{"compound": "Sc5SiSe4", "space_group": "I4/m", "method": "r²SCAN", "atomic volume [Å³ per atom]": 20.5}
{"compound": "orthorhombic HfSe5", "space_group": "No. 63", "method": "r²SCAN+D3(BJ)", "atomic volume [Å³ per atom]": 25.8}
{"compound": "Zr3RhNi2Ga3", "space_group": "P-62m", "method": "r²SCAN+rVV10", "atomic volume [Å³ per atom]": 15.9}
{"compound": "rhombohedral Zr2Nb3Fe", "space_group": "No. 166", "method": "MACE-MPA-0 (machine-learned potential)", "remark": "doubtful: it relaxed to a cell whose proportions differ from the given one's by over 8%", "atomic volume [Å³ per atom]": 18.8}
{"compound": "tetragonal thallium monosulfide", "space_group": "No. 140", "method": "LDA", "atomic volume [Å³ per atom]": 24.5, "expt.": "volume = 25.76 Å³/atom (diffraction)"}
{"compound": "tetragonal Ti4VGe3", "space_group": "No. 140", "method": "PBEsol", "atomic volume [Å³ per atom]": 15.1}
{"compound": "SrVAlS4", "space_group": "P4/nbm", "method": "vdW-DF", "atomic volume [Å³ per atom]": 25.4}
{"compound": "cubic Au3VSe4", "space_group": "No. 215", "method": "SevenNet-l3i5 (machine-learned potential)", "atomic volume [Å³ per atom]": 31.2}
{"compound": "Cr3C2", "space_group": "R-3c", "method": "MACE-MPA-0 (machine-learned potential)", "atomic volume [Å³ per atom]": 9.1, "expt.": "Cr3C2 (Pnma): volume = 8.98 Å³/atom (diffraction)"}
{"compound": "tetragonal NiPdSi2", "space_group": "No. 99", "method": "AM05", "atomic volume [Å³ per atom]": 12.6}
{"compound": "triclinic Zr2I2BrCl", "space_group": "No. 1", "method": "r²SCAN+D3(BJ)", "atomic volume [Å³ per atom]": 29.2}
{"compound": "monoclinic CoRuAg3Cu3", "space_group": "No. 10", "method": "PBEsol", "atomic volume [Å³ per atom]": 13.6}
{"compound": "Sr2CuFeO3S", "space_group": "P4/nmm", "method": "PBEsol", "atomic volume [Å³ per atom]": 14.3}
{"compound": "monoclinic ordered Sn0.2Ge0.4Si0.4", "space_group": "No. 12", "method": "HSE06", "atomic volume [Å³ per atom]": 23.7}
{"compound": "orthorhombic CaCoS2", "space_group": "No. 59", "method": "r²SCAN", "atomic volume [Å³ per atom]": 18.0}
{"compound": "monoclinic V3Cr5C4O4", "space_group": "No. 8", "method": "PBEsol", "remark": "doubtful: the cells may be in different spin or electronic states, so their differences needn't come from the stated change", "atomic volume [Å³ per atom]": 8.9}
{"compound": "orthorhombic La3Y2Sc4Ga6", "space_group": "No. 22", "method": "PBEsol", "atomic volume [Å³ per atom]": 24.3}
{"compound": "triclinic Li3Hg2In3Se3S5", "space_group": "No. 1", "method": "SevenNet-0 (machine-learned potential)", "atomic volume [Å³ per atom]": 25.6}
{"compound": "tetragonal CuGa2PSe2", "space_group": "No. 119", "method": "r²SCAN", "atomic volume [Å³ per atom]": 21.3}
{"compound": "tetragonal AgCuAl2Te4", "space_group": "No. 121", "method": "PET-OMat-S (machine-learned potential)", "atomic volume [Å³ per atom]": 29.6}
{"compound": "monoclinic Ti3Fe5RuSi2Ge", "space_group": "No. 8", "method": "HSE06", "atomic volume [Å³ per atom]": 11.7}
{"compound": "tetragonal Ag8Sn", "space_group": "No. 139", "method": "r²SCAN", "atomic volume [Å³ per atom]": 18.0}
{"compound": "FeCoPd2", "space_group": "I4/mmm", "method": "EAM (force field)", "atomic volume [Å³ per atom]": 13.3}
{"compound": "cubic NbCoPb", "space_group": "No. 216", "method": "r²SCAN", "atomic volume [Å³ per atom]": 18.2}
{"compound": "TiNiPt2Al2", "space_group": "Pm", "method": "PBEsol", "atomic volume [Å³ per atom]": 14.0}
{"compound": "monoclinic CaYAl2Si2", "space_group": "No. 12", "method": "r²SCAN", "atomic volume [Å³ per atom]": 21.2}
{"compound": "monoclinic CdHg5S2Se2Te2", "space_group": "No. 5", "method": "PET-OMat-S (machine-learned potential)", "atomic volume [Å³ per atom]": 31.3}
{"compound": "monoclinic ordered ZrS1.75Se0.25", "space_group": "No. 8", "method": "r²SCAN+D3(BJ)", "atomic volume [Å³ per atom]": 23.1}
{"compound": "orthorhombic V3CrRh20", "space_group": "No. 42", "method": "PBEsol", "atomic volume [Å³ per atom]": 13.3}
{"compound": "tetragonal boron phosphide (BP)", "space_group": "No. 136", "method": "PET-MAD-S 1.6 (machine-learned potential)", "atomic volume [Å³ per atom]": 12.3, "expt.": "BP (F-43m): volume = 11.68 Å³/atom (diffraction)"}
{"compound": "monoclinic Ca2ZnNSb", "space_group": "No. 11", "method": "WC", "atomic volume [Å³ per atom]": 21.4}
{"compound": "orthorhombic Pd4BiAs3", "space_group": "No. 44", "method": "r²SCAN", "atomic volume [Å³ per atom]": 18.5}